Q: What does DFT (PBE) give for tetragonal Hf5TiN6 (#123) (ε_[100] = +1%, uniaxial)?
A: The density of states within about 0.4 eV of the Fermi level is 0.336 states/eV per atom.

Task: estimate the SevenNet-l3i5 (machine-learned potential) result for InGa2AlO6 (Cm) (+1.5% biaxial strain in the (010) plane, other dimensions held).
Answer: energy relative to the unstrained cell 5.384 meV/atom and mean in-plane stress, positive in tension 4.802 GPa

Task: estimate the DFT-LDA result for CsRbCuInCl6 (F-43m).
Answer: formation energy -1.78 eV per atom

Task: estimate the PET-OMat-S (machine-learned potential) result for rhombohedral ScIn3O6 (#146) (remark: without LO-TO splitting).
Answer: highest zone-center phonon 582 cm⁻¹

Task: estimate the r2SCAN meta-GGA result for tetragonal ScCu2 (#139) (under 10 GPa).
Answer: density of states within about 0.2 eV of the Fermi level 0.332 states/eV per atom and mean Fermi velocity 5.537 10⁵ m/s

Q: What does TPSS give for hexagonal actinium nitride (#186) (under biaxial strain of +1.5% in the (0001) plane) (remark: doubtful: the gap is so narrow that the bands may be crossed or inverted)?
A: The calculated smallest direct gap is 0.567 eV.

Task: estimate the DFT (PBE) result for monoclinic NbTiSi4 (#12).
Answer: density of states within about 0.4 eV of the Fermi level 0.405 states/eV per atom

Experimentally, BAs (F-43m) has a band gap of 1.82 eV (cubic (zinc blende), single crystal, 300 K, UV-visible absorption).
Task: estimate the HSE06@PBE result for zinc blende boron arsenide.
Answer: calculated band gap 1.86 eV

Task: estimate the DFT (PBE) result for a 2D sheet of TiSSe (keeping the ZrSSe lattice) (remark: doubtful).
Answer: ionization energy 5.87 eV

Q: What does PET-OMat-S (machine-learned potential) give for trigonal CoAg2Al5 (#164) (ε_[0001] = +1.6%, uniaxial)?
A: The volume is 15.7 Å³ per atom.

Q: What does DFT (PBE) give for hexagonal ordered Si0.5Sn0.5 (#187)?
A: The formation energy is 0.15 eV per atom.

Task: estimate the DFT (PBE) result for rhombohedral Si2CGe (#160) (ε_[0001] = +1.5%, uniaxial).
Answer: lattice constant a 3.405 Å, lattice constant c 18.26 Å, density 3.827 g/cm³, mean distance to the nearest neighbour 2.047 Å, shortest distance from Ge to its first shell of neighbours 2.303 Å and longest distance from Ge to its first shell of neighbours 2.419 Å